DFT (PBE) run on As4S3Se3, neutral Se vacancy defect (site 3 of 3) in a sheet, 30-site supercell finished: height between the outermost atoms = 5.757 Å, mean outward shift of the defect site's first shell of neighbours = -0.099 Å, largest shift of a host atom = 0.563 Å
rev-vdW-DF2 run on L10 PdAu finished: calculated band gap = 0.00 eV
DFT (PBEsol) run on hexagonal-diamond Ge [P63/mmc], (0001) surface, 9.9 Å film, hydrogen-capped finished: ionization energy = 4.30 eV
PET-OMAD-S (machine-learned potential) run on PtPdTe4 [P21/c] finished: volume = 23.8 Å³/atom
SCAN run on In2Ga2AlAs5 [Cm], (010) surface, 4.1 Å film (remark: doubtful: it includes the strain energy of another functional's geometry) finished: surface energy = 0.53 J/m2
DFT (PBEsol) run on Mg2HgZnSe4 [Cm] finished: formation energy = -0.80 eV/atom
r2SCAN+rVV10 run on Hf2ZrTi2N5 (010) surface [Imm2], film thickness 6.6 Å (remark: doubtful: it includes the strain energy of another functional's geometry) finished: surface energy = 1.79 J/m2
AM05 run on Fe2RuCo3Ni6 [Cm] (remark: doubtful: it includes the strain energy of another functional's geometry) finished: formation energy = 0.05 eV/atom
DFT (PBE) run on delafossite PdCoO2, neutral O interstitial, 28-site supercell finished: largest shift of a host atom = 0.267 Å
PW91 run on ZrTi2N3 [P-3m1], Mo-on-Zr substitution, 1/4 substitution (remark: doubtful: it includes the strain energy of another functional's geometry) finished: substitution energy = 2.77 eV
DFT (PBEsol) run on IrCu [R-3m], neutral interstitial B, 32-site supercell finished: largest shift of a host atom = 0.393 Å
AM05 run on Ga6TeSe5, neutral Se vacancy defect (site 3 of 3) in a sheet, 36-site supercell (remark: doubtful) finished: electron affinity = 4.25 eV
DFT (PBE) run on CuAl5 [Cmmm], Au-on-Cu substitution, 1/6 substitution finished: density of states within about 0.4 eV of the Fermi level = 0.351 states/eV per atom
DFT (LDA) run on cupric oxide (CuO) [P42/mmc], (101) slab, film thickness 15.1 Å finished: density of states within about 0.2 eV of the Fermi level = 0.596 states/eV per atom
PET-OMat-S (machine-learned potential) run on rock-salt lead selenide [Fm-3m] finished: formation energy = -0.57 eV/atom; vs experimental value: formation enthalpy = -99.26 kJ/mol (powder, oxide-melt solution calorimetry)
DFT (PBE) run on Cu2TeSe (11-20) surface [P-6m2], film thickness 8.1 Å finished: calculated band gap = 0.00 eV
PBE+D3 run on GaAl3N2P2 [Pm], neutral Al vacancy defect (site 3 of 3), 32-site supercell (remark: doubtful: the moment doesn't fit the electron count, so bands are partly filled on this k-mesh) finished: net spin moment of the cell = 1.327 μB, largest spin moment on one atom = 0.349 μB
vdW-DF-cx run on GaBNSb [Pmn21] (remark: doubtful: it includes the strain energy of another functional's geometry) finished: formation energy = -0.07 eV/atom
HSE06@PBE run on potassium sulphide (K2S) [Fm-3m], (111) slab, film thickness 17.0 Å finished: electron affinity = 0.97 eV
DFT (PBE) run on fcc platinum (001) surface, film thickness 9.9 Å finished: work function = 5.66 eV; vs experimental value: Pt (fcc, Fm-3m): work function = 5.32 eV
PET-OMat-S (machine-learned potential) run on Sc2AlN3 [Cmc21] finished: lowest optical phonon at the zone centre (negative if imaginary) = 220.3 cm⁻¹
MACE-MPA-0+D3(BJ) (machine-learned potential) run on anti-K2NiF4-type Ca4Bi2O finished: volume = 26.1 Å³/atom
DFT (PBE) run on InBP2 (11-20) surface [R3m], film thickness 5.5 Å finished: mean distance to the nearest neighbour = 2.087 Å, distance between the film's outermost nuclei = 4.373 Å, shortest distance between two atoms = 1.912 Å
PBE+D3(BJ) run on WSSe [Cm] finished: volume = 18.7 Å³/atom